Benchmark for CrN2 (P63/mmc)

Lattice constant c
- calculated, r²SCAN: 7.32 Å
- lab: 7.367 Å (synchrotron X-ray diffraction at 0.1 MPa)

Bulk modulus
- calculated, PET-OMat-S (machine-learned potential): 341.4 GPa
- calculated, PBEsol: 352.6 GPa
- calculated, r²SCAN: 345 GPa
- calculated, PBE: 319 GPa
- lab: 286 GPa (in situ high-pressure X-ray diffraction)

Lattice constant a
- calculated, r²SCAN: 2.714 Å
- lab: 2.747 Å (synchrotron X-ray diffraction at 0.1 MPa)